r2SCAN predicts that B20 CrGe in P2$_{1}$3 (under uniaxial strain of -1.5% in the [111] direction) has a computed bandgap of 0.00 eV. HSE06 predicts that IrTi in P4/mmm (applied [001]–[100] shear of +5.4%) has a computed bandgap of 0.00 eV. Experimentally, unstrained IrTi (phase not stated) has a band gap of 0 eV (a metal, no gap). r²SCAN+SOC gives CdLi$_{2}$STe in P3m1 (+4.5% (0001) biaxial strain) a computed bandgap of 1.90 eV. HSE06+D3(BJ) gives C$_{8}$H$_{22}$N$_{2}$O$_{20}$ in P$\bar{1}$ (P = 1.5 GPa) (remark: doubtful: the cell's symmetry or starting geometry may have kept it from a lower structure) a computed bandgap of 4.80 eV. As measured, C8H22N2O20 (P-1) at ambient pressure has an optical gap of 4.01 eV. HSE06 gives ordered Cd$_{0.25}$Zn$_{0.75}$S$_{0.25}$Se$_{0.75}$ in Cm a computed bandgap of 2.20 eV. r²SCAN+SOC gives MoNi in Pm$\bar{3}$m a computed bandgap of 0.00 eV. HSE06 gives ordered HfS$_{0.5}$Se$_{0.5}$Te in Pmm2 (P = 1 GPa) a computed bandgap of 0.00 eV. HSE12s predicts that InPd$_{2}$Hf in P4/mmm has a computed bandgap of 0.00 eV. Experimentally, InPd2Hf (Heusler, Fm-3m) has a band gap of 0 eV (a metal, no gap). LC-ωPBE predicts that PbS in P63mc (on the lattice of PbSe) has a computed bandgap of 4.87 eV. When unstrained PbS (NaCl type, Fm-3m) is measured, the band gap is 0.42 eV (300 K, direct). WC predicts that TaLuN$_{2}$O in P4mm (P = 10 GPa) has a computed bandgap of 0.88 eV. r²SCAN-L gives Al$_{3}$Ga$_{2}$PdZn$_{3}$ in P$\bar{6}$2m a computed bandgap of 0.00 eV. WC gives Fe4PdPtB4 in P4/m (spins ferromagnetic) a computed bandgap of 0.00 eV. HISS gives SnFe$_{3}$ in P6$_{3}$/mmc (ε = +1% along [1$\bar{1}$00], all other strain components zero) a computed bandgap of 0.00 eV. PBE0 predicts that C4H6N6O3 in C2/c has a computed bandgap of 4.20 eV. rev-vdW-DF2 predicts that TiSn3S7Te in P3m1 (-1.2% uniaxial strain along [11-20]) has a computed bandgap of 0.00 eV. HSE06 gives AgAu$_{8}$ in I4/mmm (under uniaxial strain of -1% in the [110] direction) a computed bandgap of 0.00 eV. PBEsol gives SnIn$_{2}$Ni$_{5}$ in I4/mmm a computed bandgap of 0.00 eV. HSE06 predicts that ZrAl$_{4}$GeS$_{10}$ in Amm2 has a computed bandgap of 1.42 eV. HSE03 gives Pt$_{4}$Mg$_{2}$B in Cmmm ((001) biaxial strain, ε$_{∥}$ = -3%, ε$_{⊥}$ = 0) a computed bandgap of 0.00 eV. PBEsol predicts that Al$_{2}$Co$_{5}$V in R$\bar{3}$m (remark: doubtful) has a computed bandgap of 0.00 eV. r2SCAN predicts that LaBiAl2O6 in P-3m1 has a computed bandgap of 2.58 eV. HSE06 predicts that PtSbS in P213 has a computed bandgap of 0.00 eV. Experiment gives it a band gap of 0 eV (a metal, no gap). rVV10 predicts that Be2SnPbAs4 in I-4 (at 4 GPa) (remark: doubtful: the gap is so narrow that the bands may be crossed or inverted) has a computed bandgap of 0.04 eV. DD-r²SCANH gives PbK$_{2}$As$_{2}$ in Ibam a computed bandgap of 1.29 eV.